hexagonal InFeO<sub>3</sub>, at 3 GPa | SevenNet-l3i5 (machine-learned potential) (remark: not the ground state; without LO-TO splitting) | highest-frequency Γ mode without LO–TO splitting: 600 cm^-1
CaPdAu4 in F-43m | DFT (PBEsol) | formation enthalpy: -0.39 eV atom⁻¹
LuTeH in P-6m2, #187 | DFT (r2SCAN) | orientationally averaged effective hole mass (harmonic average): 0.192 mₑ
Mg<sub>2</sub>SiTeSe<sub>3</sub> in Cm, #8 | hybrid DFT (HSE06) | calculated VBM–CBM gap: 3.25 eV
kutnahorite (CaMnC<sub>2</sub>O<sub>6</sub>) | PBEsol+SOC | largest on-site spin moment: 4.503 Bohr magnetons | maximum on-site orbital magnetic moment (absolute value): 0.000 Bohr magnetons
VRuCoSi3 in R3m, at 12 GPa | rev-vdW-DF2 | mean atomic volume: 13.4 Å3/atom
MgPtPdSn in Pmmm, #47 | HSE12s+SOC | DOS within ~0.2 eV of E<sub>F</sub>: 0.298 states/eV per atom | average electron speed at the Fermi level: 9.974 10⁵ m/s
ZrPt<sub>2</sub>Zn in P4/mmm, #123 | DFT (PBEsol) | mean atomic volume: 16.0 Å3/atom
YSc<sub>2</sub>AlN<sub>4</sub> in R3m, #160 | DFT (r2SCAN) | min. optical phonon freq. at Γ (imag. as negative): 122.4 cm^-1 | mean phonon thermal conductivity κ<sub>ph</sub> at a temperature of 300 K: 7.233 W/mK | lattice contribution to the thermal conductivity normal to the c axis at 300 K: 7.309 W/mK | κ<sub>ph</sub> ∥ c at 300 K: 7.082 W/mK | directionally averaged lattice thermal conductivity at 300 K without isotope scattering: 7.234 W/mK
SrAl2P2 in R-3m | hybrid DFT (HSE06) (remark: without LO-TO splitting) | highest-frequency Γ mode without LO–TO splitting: 449 cm^-1
Rb3AgO2 in Ibam | MACE-MPA-0 (machine-learned potential) | mean atomic volume: 25.8 Å3/atom; vs measured: Rb3AgO2 (P212121): volume 24.55 Å³/atom (diffraction)
CdIn<sub>2</sub>SiN<sub>4</sub> in I-42m, #121, at 10 GPa | evGW@r²SCAN | calculated VBM–CBM gap: 2.01 eV
KRbBi2S4 in C2 | DFT (r2SCAN) | m<sub>e</sub>*: 0.49 mₑ
MgAg<sub>2</sub>HfTe<sub>4</sub> in I-42m, #121 | DFT (r2SCAN) | mean atomic volume: 33.5 Å3/atom
Li2N3Br in P4/mbm | hybrid DFT (HSE06) | mean atomic volume: 14.8 Å3/atom
WRu<sub>2</sub>Ge in P4/mmm, #123 | vdW-DF3-opt1 | mean atomic volume: 14.0 Å3/atom
ZrNi<sub>2</sub>Si<sub>2</sub> in I4/mmm, #139 | DFT (r2SCAN) | phonon-induced electrical resistivity parallel to the basal plane at 300 K: 16.02 μΩ cm | ρ<sub>c</sub> (phonon-limited, 300 K): 8.680 μΩ cm | electron-phonon coupling constant λ: 0.299 | electron mean free path at 300 K: 8.539 nm
Na<sub>2</sub>FeBr<sub>4</sub> in Cmmm, #65 | DFT (r2SCAN) | highest phonon frequency at q = 0 for the cell used in the calculation: 210.3 cm^-1 | largest on-site spin moment: 3.632 Bohr magnetons
SrYPt<sub>2</sub>Ga<sub>2</sub> in P-3m1, #164 | MACE-MPA-0 (machine-learned potential) | VRH shear modulus G: 27.16 GPa | Young's modulus E in the Hill approximation: 71.98 GPa | elastic stiffness coefficient c<sub>11</sub>: 134.3 GPa | elastic stiffness coefficient c<sub>12</sub>: 76.24 GPa | elastic stiffness coefficient c<sub>13</sub>: 45.35 GPa | elastic stiffness coefficient c<sub>33</sub>: 69.43 GPa
Rb<sub>5</sub>AgC<sub>2</sub>O<sub>6</sub>F<sub>2</sub> in Pm, #6 | hybrid DFT (HSE06) | m<sub>e</sub>*: 0.72 mₑ
TiNiSi<sub>4</sub> in R-3m, #166 | SCAN+rVV10 | formation enthalpy: -0.35 eV atom⁻¹
TaZr<sub>2</sub>SiC<sub>4</sub> in P3m1, #156, at 4.5 GPa | PET-OMat-S (machine-learned potential) (remark: without LO-TO splitting) | highest-frequency Γ mode without LO–TO splitting: 793 cm^-1
MgLaPd<sub>2</sub>Ga in I-4m2, #119 | rev-vdW-DF2 | formation enthalpy: -0.70 eV atom⁻¹
PbGe3 in R3m, on the lattice of SnGe3 | DFT (r2SCAN) | DOS within ~0.2 eV of E<sub>F</sub>: 0.093 states/eV per atom
Y<sub>3</sub>PdZn<sub>2</sub> in P-3m1, #164 | DFT (LDA) | mean atomic volume: 20.7 Å3/atom
SnPb<sub>3</sub>S<sub>3</sub>Se in Pmmm, #47 | hybrid DFT (HSE06) | calculated minimum direct energy gap: 0.157 eV
ScBiO<sub>3</sub> in C2/m, #12 | DFT (r2SCAN) | calculated minimum direct energy gap: 3.333 eV
Ba2SnO4 in P21/m | DFT (PBEsol) | formation enthalpy: -2.26 eV atom⁻¹
orthorhombic BaSi<sub>2</sub> in Pnma, #62, -1.6% biaxial strain in the (010) plane | evGW@r²SCAN | calculated VBM–CBM gap: 1.46 eV; vs measured: unstrained BaSi2 (Pnma): band gap 1.24 eV (diffuse reflectance)
CaMg<sub>2</sub>Al<sub>2</sub>Se<sub>6</sub> in P1, #1 | rSCAN | m<sub>e</sub>*: 0.32 mₑ
ScPdSn in F-43m, #216 | DFT (PBEsol) | min. optical phonon freq. at Γ (imag. as negative): 153.9 cm^-1 | electron-phonon coupling constant λ: 0.438 | electron mean free path at 300 K: 4.398 nm
Au5Cu4 in I4/mmm | r²SCAN+rVV10+SOC | formation enthalpy: -0.04 eV atom⁻¹